Computed values

When Si2C3 (Imma) (biaxially strained by +2.4% in the (010) plane) is calculated with HSE06+D3(BJ), the computed band gap E_g is 0.0 eV.
We ran rSCAN on intermetallic FePt6Ag (P4/mmm) and found that its magnetization M is 0.6 μB per atom.
When the gadolinium tin oxide GdSnO (P4/nmm) is calculated with DFT (PBEsol), the cell volume per atom is 20 A^3/atom.
When BaNa2GeSSe3 (P1) is calculated with r2SCANh, the computed smallest direct gap is 2.824 eV.
We ran TPSSh on LiMnBi (P4/nmm) and found that its magnetization M is 0.0 μB per atom.
We ran DFT (PBEsol) on K2HgSiTe4 (P4/nbm) (P-42m ordering, 100% unlike pairs) and found that its formation energy from the elements is -0.5 eV atom⁻¹.
When the copper selenide Cu3Se2 (R32) (biaxially strained by +3.6% in the (0001) plane) is calculated with hybrid DFT (HSE06), the DOS within ~0.2 eV of E_F is 0.449 states/eV per atom.
When the uranium rhodium germanide URh2Ge2 (I4/mmm) (+0.8% strain applied along the [100] axis) is calculated with DFT-LDA, the magnetization M is 0.0 μB per atom.
We ran PET-OMat-S (machine-learned potential) on the rubidium lanthanum bismuth selenide Rb2LaBiSe4 (P2/m) (at 1 GPa) and found that its B_0 is 35 GPa.
We ran hybrid DFT (HSE06) on the cobalt platinum selenide CoPtSe4 (C2/m) and found that its computed band gap E_g is 0.0 eV.
When Sn5C2Ge3 (R3m) is calculated with DFT (r2SCAN), the computed band gap E_g is 0.0 eV.
We ran mTASK on LaVNO (P4/mmm) and found that its computed band gap E_g is 0.7 eV.
We ran GLLB-SC on GeSnSeTe (P63mc) and found that its hole conductivity effective mass (directional harmonic mean) is 0.517 m₀.
When intermetallic Ti3W2 (R-3m) is calculated with DFT (PBEsol), the cell volume per atom is 16 A^3/atom.
We ran DFT (PBEsol) on ZnCdSi2As4 (I-4) and found that its B_0 is 71 GPa.
Measurements on Cu2ZnSnS4 (I-4) find a volume of 20.02 Å³/atom (293 K, diffraction). When wurtzite-stannite copper zinc tin sulfide is calculated with DFT (PBEsol), the cell volume per atom is 19 A^3/atom.
We ran DFT (PBEsol) on CdH12TeO9 (R3) (on the lattice of MgH12TeO9) and found that its B_0 is 56 GPa.
In the lab, ZnMoO4 (P-1) shows a volume of 14.27 Å³/atom (diffraction). We ran PET-OMat-S (machine-learned potential) on β-zinc molybdenum oxide and found that its cell volume per atom is 11 A^3/atom.
When MoVS2Se2 (P-6m2) is calculated with rVV10, the second-order elastic constant C13 is 16.25 GPa, the second-order elastic constant C33 is 49.43 GPa, the second-order elastic constant C44 is 11.61 GPa, the largest single-site spin moment (m_max) is 0.750 μB and the Poisson's ratio (Voigt–Reuss–Hill average) is 0.257.
We ran DFT (r2SCAN) on the rubidium gold rhodium fluoride Rb2AuRhF6 (Fm-3m) and found that its electron band mass is 0.69 m₀.
When the lithium lanthanum nickel silicide LiLaNiSi (F-43m) is calculated with DFT (r2SCAN), the hole conductivity effective mass (directional harmonic mean) is 0.948 m₀.
We ran HSE06+D3 on 1T-PtS2 (P-3m1) (+1.12% shear strain between [1-100] and [0001]) and found that its avg. NN distance r_NN is 2.370 Å, its shortest S–neighbor distance in the first coordination shell is 2.370 Å and its distance from S to its farthest first-shell neighbor is 2.372 Å.
We ran WC on the indium aluminum sulfide InAlS3 (R3c) and found that its formation energy from the elements is -0.8 eV atom⁻¹.
When the hafnium tin platinum selenide HfSnPtSe6 (P3m1) is calculated with evGW0@r2SCAN, the computed band gap E_g is 0.7 eV.
When the rubidium potassium sodium antimonide RbKNaSb (P6_3mc) is calculated with SevenNet-l3i5 (machine-learned potential), the formation energy from the elements is -0.4 eV atom⁻¹.
We ran hybrid DFT (HSE06) on K2TiBr6 (I4/m) and found that its density is 3.421 g/cm³, its avg. NN distance r_NN is 2.716 Å, its unit-cell parameter a is 7.357 Å, its c-axis lattice parameter is 10.86 Å and its average distance from the Ti site to its 6 nearest neighbors is 2.506 Å.
When Ca3HfTiO7 (I4mm) is calculated with evGW0@r2SCAN, the computed smallest direct gap is 4.645 eV.
When the cesium silver gold selenide Cs2AgAuSe2 (P-6m2) is calculated with PET-MAD-S 1.6 (machine-learned potential) (remark: without LO-TO splitting), the highest phonon wavenumber at q = 0 (without LO–TO splitting) is 153 1/cm.
We ran DFT (PBEsol) on the lithium yttrium osmium oxide LiY2OsO6 (P2_1/c) and found that its cell volume per atom is 11 A^3/atom.
We ran TASK on the zinc titanium bromide ZnTiBr6 (Fm-3m) (remark: doubtful) and found that its hole conductivity effective mass (directional harmonic mean) is 1.054 m₀.
When intermetallic VCo3Pd2 (C2/m) is calculated with PET-OMat-S (machine-learned potential), the formation energy from the elements is 0.0 eV atom⁻¹.
When the francium palladium fluoride Fr2PdF6 (Fm-3m) is calculated with DD-PBE0, the computed band gap E_g is 7.5 eV.